First-principles data

Calculations on ordered PbSe₀.₄Te₀.₆ (C2/m) (under biaxial strain of +0.5% in the (001) plane) with MACE-MPA-0 (machine-learned potential) yield a cell volume per atom of 34 Å³/atom. Calculations on Mn3PtNi2Sb3 (P3m1) (-3% biaxial strain in the (0001) plane) with SevenNet-0 (machine-learned potential) yield a cell volume per atom of 18 Å³/atom. With GGA-PBEsol, we obtain for GeSi14C (P3m1) (+1.6% uniaxial strain along [11-20]) an average lateral strain of -0.377 %. Calculations on OsCrO₆ (P4/mbm) with r²SCAN (remark: doubtful) yield a shortest center-to-vertex distance in the O coordination polyhedron of 1.817 angstrom and a longest O bond length in the first coordination shell of 1.867 angstrom. With MS2, we obtain for ordered CdS₀.₅Se₀.₂₅Te₀.₂₅ (Cm) a cell volume per atom of 28 Å³/atom. With GW (G0W0 from LDA), we obtain for cubic barium metatitanate a calculated bandgap of 3.1 eV. When it is measured, the band gap is 3.41 eV (thermal gap from high-temperature equilibrium conductivity (above 600 C), conductivity minimum vs PO2). With r²SCAN, we obtain for Al₂GaScSb₄ (Cm) a directionally averaged hole effective mass (harmonic mean) of 0.376 m_e. Calculations on defect chalcopyrite HgGa2S4 (I-4) (-1% uniaxial strain along [001]) with HSE06@PBE yield a calculated direct band gap of 2.680 eV. Experiment gives unstrained HgGa2S4 (thiogallate, I-4) a smallest direct gap of 2.84 eV (300 K, optical). With SevenNet-l3i5 (machine-learned potential), we obtain for InScO₃ (R3c) a bulk elastic modulus of 160 GPa. With GGA-PBEsol, we obtain for ordered Ge₀.₁₂₅Si₀.₈₇₅ (Pmm2) (+3% shear deformation between [100] and [010]) a lowest optical phonon frequency at Γ (imaginary shown as negative) of 102.7 1/cm. Calculations on Ni₂CoFe (Cm) with DFT-LDA yield a cell volume per atom of 10 Å³/atom. With GGA-PBEsol, we obtain for Au3Ag3Sn2 (Pmm2) (+1.6% uniaxial strain along [010]) (remark: doubtful) a density of states within about 0.2 eV of the Fermi energy of 0.305 states/eV per atom. With GGA-PBEsol, we obtain for ordered Ge₀.₈Sn₀.₂ (I4̄m2) (remark: doubtful) a density of states within about 0.2 eV of the Fermi energy of 0.074 states/eV per atom. With PET-MAD-S 1.6 (machine-learned potential), we obtain for Ba₃WO₆ (tribarium tungstate) (Fm3̄m) a cell volume per atom of 17 Å³/atom. With PET-OMat-S (machine-learned potential), we obtain for NbAsI (Cm) a ΔEf of -0.2 eV per atom. Calculations on WNbSe2Te2 (P3m1) (+1.6% biaxial strain in the (0001) plane) with rev-vdW-DF2 yield a cell length a of 3.551 angstrom, a c-axis lattice parameter of 26.73 angstrom, a crystallographic density Dx of 7.848 g/cm^3, a mean nearest-neighbour distance of 2.672 angstrom, a shortest center-to-vertex distance in the Se coordination polyhedron of 2.584 angstrom and a longest Se bond length in the first coordination shell of 2.630 angstrom. With GGA-PBEsol, we obtain for RuTiSr₂O₆ (I4/m) (under biaxial strain of -1.6% in the (001) plane) a strain energy of 7.196 meV atom⁻¹ and an average in-plane stress (tensile positive) of -5.755 GPa. With r2SCAN+rVV10, we obtain for HfGeTe₄ (Cmc2₁) a cell volume per atom of 30 Å³/atom. Experimentally, it has a volume of 29.03 Å³/atom (290 K, diffraction). Calculations on FeBr3 (R-3) with rVV10 yield a lowest optical phonon frequency at Γ (imaginary shown as negative) of 56.84 1/cm. With GGA-PBE, we obtain for LuHf (P6̄m2) (using the HfZr cell parameters) a mean nearest-neighbour distance of 3.161 angstrom and an average nearest-neighbor distance at the 12-coordinate Lu site of 3.189 angstrom. Calculations on IrCo3 (P-6m2) (-1% biaxial strain in the (0001) plane) with WC yield a density of states within about 0.2 eV of the Fermi energy of 1.251 states/eV per atom, a mean Fermi speed of 2.641 10⁵ m/s, a DOS spin polarization near EF of 1.04 % and a maximum atom-resolved spin moment of 1.683 μB. Calculations on ordered AgCl₀.₅Br₀.₅ (R3̄m) (under biaxial strain of -3% in the (0001) plane) with GGA-PBE yield a calculated bandgap of 0.7 eV. With DFT-LDA, we obtain for a two-dimensional crystal of ordered InTe₀.₅Se₀.₅ (-1% in-plane biaxial strain) a directionally averaged hole effective mass (harmonic mean) of 0.920 m_e, a strain energy of 1.206 meV atom⁻¹ and an avg. in-plane σ2D (tension > 0) of -0.339 N/m. With AM05, we obtain for Al₂ScIn₃N₆ (P31m) an effective mass of electrons of 0.19 m_e.